First-principles data

## rhombohedral Li2N3ScZr in R3m
HSE06 results
computed band gap E_g: 2.30 eV

## tetragonal Cl2OPd2 in I41/amd
HSE06 results
computed band gap E_g: 2.47 eV

## rhombohedral BiIInSe2 in R3m
r2SCAN+rVV10 results
computed band gap E_g: 1.19 eV

## CdSbS2Br in C2/m
r2SCAN+rVV10 results
computed band gap E_g: 1.88 eV

## tetragonal AsBaCs in P4/nmm
G0W0 with spin-orbit coupling results
computed band gap E_g: 1.83 eV

## trigonal AsBaHMg in P3m1
DD-r2SCANH with spin-orbit coupling results
computed band gap E_g: 2.85 eV

## hexagonal NaTaTe2 in P63/mmc
HSE06+D3 results
computed band gap E_g: 0.84 eV

## tetragonal InS in I4/mmm
HSE06 results
computed band gap E_g: 0.58 eV
lab value: InS (orthorhombic, Pnnm): band gap 1.9 eV

## rhombohedral AlO2Tl in R-3c
HSE06 results
computed band gap E_g: 3.42 eV

## orthorhombic AsBrGa2Se in Pmn21
HSE06 results
computed band gap E_g: 2.10 eV

## cubic S4TaTl3 in I-43m
HSE06 results
computed band gap E_g: 3.23 eV
lab value: band gap 2.7 eV (optical absorption edge)

## LaSbTe in Pnma
HSE06 results
computed band gap E_g: 0.00 eV